crystal & symmetry & case & method & remark & result & experiment \\
\hline
LaRh2P2 & I4/mmm & - & DFT-PBEsol & - & volume 17 Å³ per atom & - \\
tetragonal Au1 K1 Se2 & P4/mbm & (100)-plane biaxial strain: -2% & DFT (LDA) & - & volume 25 Å³ per atom & unstrained Au1 K1 Se2 (P4/mbm): volume 27.16 Å³/atom (diffraction) \\
trigonal Pb1 Si2 Sn1 Te6 & P312 & - & r²SCAN+rVV10 & - & calculated band gap 0.0 eV & - \\
trigonal La1 Nb1 O6 Zr1 & P312 & - & DFT-PBEsol & without LO-TO splitting & highest zone-center phonon frequency 708 cm⁻¹ & - \\
orthorhombic Al2 Ru1 W1 & Ama2 & - & DFT-r2SCAN & - & volume 15 Å³ per atom & - \\
Ca4BiS2Br & I4/mmm & - & DFT (LDA) & - & hole mass (harmonic mean over directions) 0.362 m_e & - \\
tetragonal Fe1 V2 W1 & P4/mmm & - & DFT-r2SCAN & - & calculated band gap 0.0 eV & - \\
tetragonal Ag2 Al3 Ni1 & P4/mmm & keeping the Rh₂NiAl₃ lattice & mBEEF & - & density of states within about 0.2 eV of the Fermi level 0.168 states/eV per atom & - \\